DFT results

At the GW (G0W0 from PBEsol) level, I-gold(I) bromide (sheared by +3.6% between the [001] and [100] axes) shows a calculated smallest valence-to-conduction band gap at the same k-point of 2.347 eV. At the DFT-r2SCAN level, ordered Sc1.5Al1.5YN4 (space group Cm, #8) (fixed Sc3In2Al3N8 cell) shows a calculated bandgap of 1.00 eV. According to DFT (LDA), Ca6SnBiN2 (space group Fm-3m, #225) has a bulk modulus B_0 of 61 GPa. According to DFT (LDA), In2Al3BN6 (space group P3m1, #156) has a calculated bandgap of 0.26 eV. Measurements on SiC (R3m) find a volume of 10.34 Å³/atom (51-layer polytype, diffraction). At the non-SCC DFTB (tight binding) level, 51R-silicon carbide shows an atomic volume of 10.5 Å³ per atom. At the DFT-PBEsol level, ordered Si3.5Ge1.5C2 (space group R3m, #160) (remark: doubtful: it includes the strain energy of another functional's geometry) shows an E_f of 0.30 eV/atom. According to PBE+U, Gd3CoPd2Ga3 (space group P-6) has a lattice constant a of 7.308 Å and a unit-cell edge length c of 3.838 Å. At the DFT (LDA) level, SrCoPO2 (space group P4/mmm) shows a DOS within ~0.2 eV of E_F of 0.804 states/eV per atom, a spin polarisation near the Fermi level of -42.10 % and a highest spin moment of any atom of 0.865 Bohr magnetons.